DFT results

Q: What does GGA-PBEsol give for Bi2GeS2Te2 in I-4m2?
A: The V/N is 29 Å3/atom.

Task: estimate the rev-vdW-DF2 result for Ge2Sc2Te5 in P-3m1 (under biaxial strain of -0.8% in the (10-10) plane).
Answer: V/N 28 Å3/atom

Task: estimate the GFN1-xTB (tight binding) result for MoS2Se2Ti in P-6m2 (under biaxial strain of -1% in the (0001) plane) (remark: doubtful: it relaxed to a cell whose proportions differ from the given one's by over 8%).
Answer: V/N 18 Å3/atom

Measurements on InP (F-43m) find a volume of 25.03 Å³/atom (diffraction).
Q: What does vdW-DF-cx give for InP in P-6m2?
A: The V/N is 22 Å3/atom.

Task: estimate the GFN1-xTB (tight binding) result for PtS8SnZr2 in C2/m (C2/m ordering, 33% unlike pairs).
Answer: V/N 21 Å3/atom

Q: What does PW91 give for RhCuAl4 in P4/mmm (at 2.5 GPa)?
A: The V/N is 16 Å3/atom.

Task: estimate the SevenNet-0+D3(BJ) (machine-learned potential) result for Cu2InGaO4 in P-3m1.
Answer: V/N 12 Å3/atom

Task: estimate the PET-OMat-S (machine-learned potential) result for Al2NbRu4Ti in P4/mmm.
Answer: V/N 14 Å3/atom

Task: estimate the LDA result for MgS2Sn in P4/nmm (at 4 GPa).
Answer: V/N 20 Å3/atom

Q: What does PET-OMat-S (machine-learned potential) give for SeTe2Zn3 in P-3m1?
A: The V/N is 23 Å3/atom.

As measured, O2Ti (P21/c) has a volume of 8.68 Å³/atom (diffraction).
Task: estimate the LDA result for baddeleyite-type O2Ti.
Answer: V/N 9 Å3/atom

Task: estimate the PET-MAD-S 1.6+D3(BJ) (machine-learned potential) result for GaInSe2 in R3m (under biaxial strain of +1% in the (0001) plane).
Answer: V/N 27 Å3/atom